C8H24F6N2Tc (R-3): theory against experiment

Volume
- calculated, r2SCAN+rVV10: 8.51 Å³/atom
- lab: 9.01 Å³/atom (200 K, diffraction)